perovskite KVF3: theory against experiment

Néel temperature
- measured: 120 K (perovskite)
- calculated, r²SCAN+U: 101 K
- calculated, r²SCAN+U+rVV10 fit to orders, Monte Carlo: 109 K

Curie-Weiss temperature
- measured: -220 K (cubic perovskite, magnetic susceptibility)
- calculated, r²SCAN linear response: -191 K
- calculated, r²SCAN+U: -142 K
- calculated, r²SCAN+U+rVV10 fit to orders: -153 K

Volume
- measured: 14.10 Å³/atom (diffraction)
- calculated, PBE: 14.51 Å³/atom
- calculated, PBE0: 14.23 Å³/atom
- calculated, r²SCAN: 14.04 Å³/atom
- calculated, r²SCAN+U+rVV10: 13.96 Å³/atom
- calculated, r²SCAN+U: 14.16 Å³/atom
- calculated, r²SCAN+rVV10: 13.86 Å³/atom